How well do first-principles methods describe Ba2YBiO6 (Fm-3m)?

Volume
- experiment: 15.73 Å³/atom (diffraction)
- calculated, HSE06+D3: 15.34 Å³/atom